Simulation summary

Q: What does DFT-PBEsol give for In2Al2SbTe3 (Imm2, #44)?
A: The formation enthalpy is -0.2 eV per atom.

Task: estimate the DFT-PBEsol result for Os9O10 (P-1, #2) (remark: without LO-TO splitting).
Answer: highest phonon wavenumber at q = 0 (without LO–TO splitting) 721 1/cm

Task: estimate the DFT-PBEsol result for M-YTaO4 (C2/c).
Answer: cell volume per atom 12 A^3/atom
Measurements on YTaO4 (P2/c) find a volume of 12.22 Å³/atom (diffraction).

Q: What does DFT-PBEsol give for C3Si (Imm2, #44)?
A: The volumetric mass density is 2.924 g/cm^3, the mean NN distance is 1.568 Å, the lattice parameter a is 2.713 Å, the unit cell dimension b is 10.99 Å, the unit cell dimension c is 4.885 Å and the average nearest-neighbor distance at the 4-coordinate C site is 1.731 Å.